## tetragonal TlS in #140
HSE06 results
lattice constant a: 7.947 Å
lattice constant c: 6.894 Å
lab value: a = 7.79, c = 6.8 Å (TlSe type (B37), tetragonal, X-ray diffraction)

## GaZr2 in #140
PBE results
lattice constant a: 6.724 Å
lattice constant c: 5.436 Å
lab value: a = 6.712, c = 5.443 Å (CuAl2 type)

## M'-TaYO4 in #13
revPBE results
lattice constant a: 5.161 Å
lattice constant b: 5.658 Å
lattice constant c: 5.348 Å
cell angle β: 95.94 degrees
lab value: a = 5.109, c = 5.296 Å (powder, synchrotron X-ray diffraction, on the paper's own axes)

## TaMn2 in P63/mmc
PBE+D3 results
lattice constant a: 4.767 Å
lattice constant c: 7.853 Å
lab value: a = 4.87, c = 7.96 Å (C14)

## Mn3Al2Si3O12 in Ia-3d
BEEF-vdW results
lattice constant a: 11.754 Å
lab value: a = 11.62 Å (291.9 K, X-ray powder diffraction at 18.7 °C)

## CsErZnSe3 in Cmcm
RPBE results
lattice constant a: 4.225 Å
lattice constant b: 16.796 Å
lattice constant c: 11.109 Å
lab value: a = 4.117, b = 15.816, c = 10.857 Å (153 K, diffraction, on the paper's own axes)

## AlB2-type ScB2
AM05 results
lattice constant a: 3.125 Å
lattice constant c: 3.480 Å
lab value: a = 3.15, c = 3.52 Å (diffraction)

## Na2SrGeS4 in R3c
PBE results
lattice constant a: 23.900 Å
lattice constant c: 7.017 Å
lab value: a = 23.543, c = 6.946 Å (296 K, diffraction)

## LiNO3 in #167
r2SCAN+rVV10 results
lattice constant a: 4.648 Å
lattice constant c: 14.774 Å
lab value: a = 4.692, c = 15.215 Å (single crystal, single-crystal X-ray diffraction)

## InSb2S4Cl in C2/m
r2SCAN+D4 results
lattice constant a: 19.985 Å
lattice constant b: 3.851 Å
lattice constant c: 11.583 Å
cell angle β: 118.40 degrees
lab value: a = 19.877, b = 3.852, c = 11.484 Å (293 K, X-ray diffraction, on the paper's own axes)

## SiS2-type BeCl2
revTPSS results
remark: it relaxed far from the starting structure
lattice constant a: 6.646 Å
lattice constant b: 12.095 Å
lattice constant c: 5.258 Å
lab value: a = 5.285, b = 9.807, c = 5.227 Å (diffraction, on the paper's own axes)

## FeB-type YNi in Pnma
HSE06+D3 results
lattice constant a: 6.685 Å
lattice constant b: 4.319 Å
lattice constant c: 5.204 Å
lab value: a = 7.12 Å (single crystal, single-crystal rotation and Weissenberg X-ray photographs, on the paper's own axes)

## HoIr in Pm-3m
r2SCAN+D4 results
lattice constant a: 3.375 Å
lab value: a = 3.383 Å (CsCl type)

## hcp Ho
r2SCAN results
lattice constant a: 3.575 Å
lattice constant c: 5.717 Å
lab value: a = 3.577, c = 5.616 Å (α, hcp)

## Al2Yb in #227
revPBE+D3 results
lattice constant a: 7.725 Å
lab value: a = 7.877 Å (Cu2Mg type)

## AgTi2 in #139
vdW-DF2 results
lattice constant a: 2.978 Å
lattice constant c: 12.493 Å
lab value: a = 2.95 Å (MoSi2 type (C11b))

## black orthorhombic PbCsI3
r2SCANh results
lattice constant a: 9.062 Å
lattice constant b: 12.559 Å
lattice constant c: 8.556 Å
lab value: a = 10.434, b = 4.79, c = 17.761 Å (293 K, diffraction, on the paper's own axes)

## In2Na2GeSe6 in #9
HSEsol results
lattice constant a: 12.582 Å
lattice constant b: 8.226 Å
lattice constant c: 12.790 Å
cell angle β: 108.48 degrees

## Bi2Sr2O5 in #62
vdW-DF-cx results
lattice constant a: 14.205 Å
lattice constant b: 6.179 Å
lattice constant c: 7.630 Å
lab value: a = 14.307 Å (powder XRD, on the paper's own axes)

## Sc5Ge3 in #193
BEEF-vdW results
lattice constant a: 7.968 Å
lattice constant c: 5.895 Å
lab value: a = 7.94, c = 5.88 Å (hexagonal)

## ferberite (WFeO4)
r2SCANh results
lattice constant a: 4.715 Å
lattice constant b: 5.699 Å
lattice constant c: 4.950 Å
cell angle β: 89.62 degrees
lab value: a = 4.742, b = 5.716, c = 4.971 Å (single crystal, 300 K, single-crystal XRD, on the paper's own axes)

## Pt5Se4 in #14
PBEsol results
lattice constant a: 6.558 Å
lattice constant b: 4.639 Å
lattice constant c: 11.098 Å
cell angle β: 101.28 degrees
lab value: a = 6.584, b = 4.602, c = 11.1 Å (single crystal, X-ray diffraction, on the paper's own axes)

## NdAlGe in I41md
vdW-DF-cx results
lattice constant a: 4.219 Å
lattice constant c: 14.680 Å
lab value: a = 4.224, c = 14.624 Å (tetragonal LaPtSi type, 4.8 K, single crystal neutron diffraction)

## Ga2Y in #191
PBEsol results
lattice constant a: 4.169 Å
lattice constant c: 4.027 Å
lab value: a = 4.2, c = 4.1 Å